fct CoPt, (001)-plane biaxial strain: +4.5%, cell clamped out of plane | OFR2 | near-Fermi-level density of states (DOS, window half-width ≈ 0.2 eV) 1.057 states/eV per atom | mean carrier speed at the Fermi energy 3.571 10⁵ m/s | spin polarisation of the electronic states near the Fermi level -65.48 % | maximum local spin moment 2.063 μB | strain energy 80.00 meV atom⁻¹ | half-trace of the in-plane stress tensor (compression negative) 19.72 GPa; vs lab value: CoPt (P4/mmm): ordered moment = 1.7 μB (for Co, on a powder)
CuGeNS (R3m) | SCAN | near-Fermi-level density of states (DOS, window half-width ≈ 0.2 eV) 0.168 states/eV per atom | mean carrier speed at the Fermi energy 3.246 10⁵ m/s
cobalt monosulfide (P42/mmc, No. 131) | GGA-PBEsol | near-Fermi-level density of states (DOS, window half-width ≈ 0.2 eV) 0.878 states/eV per atom | mean carrier speed at the Fermi energy 2.741 10⁵ m/s
Ta2GaC MAX phase (P63/mmc, No. 194), -2% biaxial strain parallel to (0001) | DFT-LDA | near-Fermi-level density of states (DOS, window half-width ≈ 0.2 eV) 0.363 states/eV per atom
AlB3As4 (R3m), +1% uniaxial strain along [1-100] | GFN1-xTB (tight binding) | near-Fermi-level density of states (DOS, window half-width ≈ 0.2 eV) 0.040 states/eV per atom | strain energy 0.857 meV atom⁻¹ | axial stress under uniaxial loading (tensile positive) 1.929 GPa
Nb2Se3 (P21/m, No. 11), (100)-plane biaxial strain: +3.6%, cell clamped out of plane | GGA-PBEsol | near-Fermi-level density of states (DOS, window half-width ≈ 0.2 eV) 0.560 states/eV per atom | strain energy 27.87 meV atom⁻¹ | half-trace of the in-plane stress tensor (compression negative) 5.994 GPa
ε-Cu3Sn (Pmmn) | BEEF-vdW | near-Fermi-level density of states (DOS, window half-width ≈ 0.2 eV) 0.274 states/eV per atom
Hf2TaS2Se4 (P3m1, No. 156), +1.6% axial strain in the [0001] direction | rev-vdW-DF2 | near-Fermi-level density of states (DOS, window half-width ≈ 0.2 eV) 0.321 states/eV per atom | strain energy 0.596 meV atom⁻¹ | axial stress under uniaxial loading (tensile positive) 0.606 GPa
ZnInGeAs3 (Cm, No. 8) | optB88-vdW | near-Fermi-level density of states (DOS, window half-width ≈ 0.2 eV) 0.030 states/eV per atom
Hf3Zr3GeSi2 (P-62m, No. 189) | r²SCAN (remark: doubtful) | near-Fermi-level density of states (DOS, window half-width ≈ 0.2 eV) 0.480 states/eV per atom
Si2Te3 (P-31m) | DFT-LDA | near-Fermi-level density of states (DOS, window half-width ≈ 0.2 eV) 0.377 states/eV per atom
SrCaNi2Al6 (Amm2) | GGA-PBEsol | near-Fermi-level density of states (DOS, window half-width ≈ 0.2 eV) 0.507 states/eV per atom
In2Sn2O5 (P-3m1), on the lattice of In2Zn2O5 | r²SCAN+rVV10 | near-Fermi-level density of states (DOS, window half-width ≈ 0.2 eV) 0.079 states/eV per atom
Cu3CS4 (I-42m, No. 121), +0.5% axial strain in the [001] direction | DFT-LDA (remark: doubtful: the average over energy may be far from the value at the Fermi level itself, and can even change the other way) | near-Fermi-level density of states (DOS, window half-width ≈ 0.2 eV) 0.631 states/eV per atom
RuRh2Al3 (P-3m1, No. 164) | r²SCAN | near-Fermi-level density of states (DOS, window half-width ≈ 0.2 eV) 0.185 states/eV per atom
FeNiSn (F-43m) | GGA-PBEsol | near-Fermi-level density of states (DOS, window half-width ≈ 0.2 eV) 1.723 states/eV per atom | mean carrier speed at the Fermi energy 1.748 10⁵ m/s | spin polarisation of the electronic states near the Fermi level -76.32 % | arithmetic mean of the Voigt and Reuss shear moduli 41.30 GPa | Young's modulus (Voigt–Reuss–Hill average) 111.9 GPa | C11 182.0 GPa